Calculated properties

## rutile iron(II) fluoride
BEEF-vdW results
remark: in its own antiferromagnetic order
net magnetic moment μ: 0.0 μ_B/atom
measured: FeF2 (amorphous): saturation moment per atom 1.3 μB (film, approximate; saturated at high field, below 21 K, magnetization)

## B20 cobalt monosilicide [P2<sub>1</sub>3, no. 198]
r²SCAN0 results
net magnetic moment μ: 0.5 μ_B/atom

## L12 TaRh<sub>3</sub>
r2SCAN meta-GGA results
net magnetic moment μ: 0.0 μ_B/atom

## shandite Co<sub>3</sub>Sn<sub>2</sub>S<sub>2</sub>
B3LYP results
net magnetic moment μ: 0.4 μ_B/atom
measured: saturation moment per atom 0.1412 μB (single crystal, 50 K, saturation magnetisation from M-H loop)

## A15 Cr<sub>3</sub>Ga [Pm-3n, no. 223]
DFT-LDA results
net magnetic moment μ: 0.0 μ_B/atom

## α-manganese sulfate
r²SCAN+D3 results
remark: D3 may have made this false; in its own antiferromagnetic order
net magnetic moment μ: 0.0 μ_B/atom

## strontium hexaferrite (SrFe<sub>12</sub>O<sub>19</sub>)
RPBE results
net magnetic moment μ: 0.6 μ_B/atom
measured: saturation moment per atom 0.625 μB (0 K, derived from saturation polarization)

## LiGdF4 [I41/a]
rev-vdW-DF2 results
net magnetic moment μ: 1.2 μ_B/atom

## beta1-trinickel silicide
r²SCAN+D4 results
net magnetic moment μ: 0.0 μ_B/atom

## GdFe3(BO3)4 [R32]
DFT (PBE) results
remark: in its own antiferromagnetic order
net magnetic moment μ: 0.0 μ_B/atom

## spinel CdCr2S4 [Fd-3m]
PBE+D3 results
remark: D3 may have made this false
net magnetic moment μ: 0.9 μ_B/atom
measured: saturation moment per atom 0.8571 μB

## B2 HfRu [Pm-3m, no. 221]
rVV10 results
net magnetic moment μ: 0.0 μ_B/atom

## tetragonal Li<sub>2</sub>EuGeS<sub>4</sub> [I-42m, no. 121]
r²SCANh results
remark: in its own antiferromagnetic order
net magnetic moment μ: 0.0 μ_B/atom

## orthorhombic LuFeO<sub>3</sub> [Pnma, no. 62]
HSE06 hybrid DFT results
remark: in its own antiferromagnetic order
net magnetic moment μ: 0.0 μ_B/atom
measured: saturation moment per atom 0.0108 μB (orthoferrite, in a saturating field, weak ferromagnetic moment of canted antiferromagnet)

## cubic EuOs<sub>4</sub>Sb<sub>12</sub> [Im-3, no. 204]
DFT (PBE) results
net magnetic moment μ: 0.4 μ_B/atom
measured: saturation moment per atom 0.3529 μB (1.8 K, magnetisation)

## orthorhombic LaNi<sub>12</sub>B<sub>6</sub> [Cmc2<sub>1</sub>, no. 36]
revPBE+D3 results
net magnetic moment μ: 0.0 μ_B/atom

## tetragonal Zr<sub>2</sub>Ga [I4/mcm, no. 140]
r2SCAN meta-GGA results
net magnetic moment μ: 0.0 μ_B/atom

## orthorhombic Gd211 [Pnma, no. 62]
r²SCAN+rVV10 results
remark: in its own antiferromagnetic order
net magnetic moment μ: 0.0 μ_B/atom

## fcc Ir [Fm-3m]
HSE06+D3 results
net magnetic moment μ: 0.0 μ_B/atom

## filled skutterudite PrRu4P12
vdW-DF-cx results
remark: 4f moments left out
net magnetic moment μ: 0.0 μ_B/atom

## C15 TaCo2 [Fd-3m]
PBE+D3 results
net magnetic moment μ: 0.2 μ_B/atom

## LaCoGe3 [I4mm]
r²SCAN+D3 results
net magnetic moment μ: 0.0 μ_B/atom

## orthorhombic cerium tritelluride [Cmcm, no. 63]
SCAN results
remark: in its own antiferromagnetic order
net magnetic moment μ: 0.0 μ_B/atom

## rhombohedral nickel orthotellurate [R3, no. 146]
revPBE results
net magnetic moment μ: 0.2 μ_B/atom